Crystal & Symmetry & System & experimental value & Method & Result \\
\hline
Y$_{3}$Sc$_{2}$InN$_{6}$ & C2/m & uniaxial strain ε = +2.4% along [010] & - & DFT (PBEsol) & atomic volume 13.2 Å3/atom \\
Ga$_{5}$AlN$_{6}$ & Cmmm & under biaxial strain of +2% in the (001) plane, other dimensions fixed & - & optB88-vdW & calculated minimum direct band gap 0.925 eV \\
KRbNaBiF$_{6}$ & F-43m & - & - & HSE06 hybrid DFT & atomic volume 18.4 Å3/atom \\
Ga2Al2Te3S3 & Cm & - & - & r²SCAN+rVV10 & formation energy from the elements -0.71 eV per atom \\
Ta$_{2}$HfAsP$_{2}$ & Amm2 & same cell size and shape as Ta$_{2}$NbAsP$_{2}$ & - & r²SCAN+SOC & density of electronic states g(E) within roughly 0.2 eV on either side of the Fermi level 0.571 states/eV per atom \\
TlZnInCl$_{6}$ & P312 & - & - & LAK & calculated minimum direct band gap 4.258 eV \\
RuPt$_{3}$Ni$_{2}$ & P3m1 & same cell size and shape as RuCo$_{3}$Ni$_{2}$ & - & optB88-vdW & density of electronic states g(E) within roughly 0.2 eV on either side of the Fermi level 1.338 states/eV per atom; spin polarization around the Fermi energy -30.78 %; maximum spin magnetic moment on a single atom 0.503 μB \\
beta-vanadium pentoxide & - & - & V2O5 (Pmmn): volume 12.65 Å³/atom (diffraction) & PET-MAD-S 1.6+D3(BJ) (machine-learned potential) & atomic volume 11.2 Å3/atom \\
Cs$_{2}$SeI$_{4}$ & I4/mmm & -1.2% biaxial strain parallel to (001) & - & r²SCAN+D3(BJ) & atomic volume 50.0 Å3/atom \\
Ti$_{4}$C$_{2}$SbTe & P-6m2 & same cell size and shape as Hf$_{4}$C$_{2}$SbTe & - & HSE06 hybrid DFT & density of electronic states g(E) within roughly 0.2 eV on either side of the Fermi level 0.499 states/eV per atom \\
H$_{4}$PbNCl$_{3}$ & R3 & - & - & PET-MAD-S 1.6 (machine-learned potential) & incompressibility 26 GPa \\
Si$_{2}$CGe & P3m1 & - & - & DFT (PBEsol) & min. optical phonon freq. at Γ (imag. as negative) 50.13 cm-1 \\